Calculated properties

Compound	Symmetry	Case	Theory	Remark	Volume [Å³/atom]	observed
InPbS2	#123	-	DFT-PBEsol	-	23.9	-
Sc5InAlN7	Cm	-2.4% biaxial strain in the (001) plane	DFT-r2SCAN	-	10.8	-
alpha-cristobalite SiO2	#92	-1.5% axial strain in the [001] direction	non-SCC DFTB (tight binding)	-	13.3	unstrained SiO2 (P41212): volume = 14.40 Å³/atom (338 K, diffraction)
Mg3CuO4	#12	-	DFT-PBE	-	9.7	-
HfTi2Mo3N6	#156	-	DFT-r2SCAN	-	10.2	-
naumannite (Ag2Se)	-	-0.75% isotropic strain within the (001) plane	DFT-r2SCAN	-	20.1	unstrained Ag2Se (P212121): volume = 19.80 Å³/atom (diffraction)
NiBrI	#160	-	PBE+D3(BJ)	-	25.2	-
TiHfCN	#123	+0.75% isotropic strain within the (001) plane	DFT-r2SCAN	-	11.1	-
Zr2TiGeO8	#8	-1.2% isotropic strain within the (010) plane	rigid-ion Morse (force field)	doubtful: it relaxed to a cell whose proportions differ from the given one's by over 8%	12.6	-
PtNi3GeSi3	#6	-1% isotropic strain within the (001) plane	MACE-MPA-0 (machine-learned potential)	-	13.2	-
ordered Mg0.5Cd0.5Se	#156	-	r²SCAN+D3(BJ)	-	27.1	-
cubic LaFeO3	#221	-	SevenNet-0 (machine-learned potential)	-	12.4	LaFeO3 (Pnma): volume = 12.11 Å³/atom (diffraction)
AgAuB4C4	#10	-	PET-OMat-S (machine-learned potential)	-	11.9	-
TaNbAsP	#44	+0.5% isotropic strain within the (100) plane	DFT-PBEsol	-	16.5	-
PbSi3CGe3	#160	at 3 GPa	DFT-PBEsol	-	19.4	-
In2Ga2N3As	#156	-	PBE+D3(BJ)	-	16.2	-